Calculated properties

monoclinic NaCeP$_{2}$Se$_{6}$ (P2$_{1}$/c, no. 14) (after r2SCAN+rVV10 structural relaxation) was studied in PBEsol with Hubbard-I f levels (remark: probably, if the other bands' is wider than in PBEsol), where its theoretical E$_{gap}$ equals 3.40 eV.
Within optB86b-vdW, Ti$_{3}$SiC$_{2}$ MAX phase is found to have a bulk modulus B$_{0}$ of 191 GPa. In the lab, it shows a bulk modulus of 185.6 GPa.
hexagonal titanium germanide Ti$_{5}$Ge$_{3}$ (P6$_{3}$/mcm, no. 193) was studied in BEEF-vdW, where its total magnetic moment per atom equals 0.00 μ_B/atom.
Within HSE, rhombohedral SnP$_{2}$S$_{6}$ (R3, no. 146) is found to have a cell volume per atom of 26.2 Å^3/atom.
Within r²SCAN, Fe2P-type Pt2Ge (P-62m) is found to have a cell volume per atom of 15.5 Å^3/atom.
tetragonal Zn$_{3}$P$_{2}$S$_{8}$ (P$\bar{4}$n2, no. 118) was studied in r²SCAN0, where its unit-cell parameter a equals 7.842 Å and its cell parameter along the c axis equals 9.070 Å. Experiment gives it a = 7.823, c = 9.053 Å (diffraction).
Within revPBE, stannite Cu$_{2}$ZnGeSe$_{4}$ is found to have a cell volume per atom of 23.2 Å^3/atom. When it is measured, the volume is 21.73 Å³/atom (diffraction).
SiS2-type BeBr$_{2}$ (after r2SCAN+rVV10 structural relaxation) was studied in AFQMC, where its atomization energy per atom equals 3.32 eV/atom. Experiment gives it a cohesive energy of 3.13 eV per atom (heats of formation).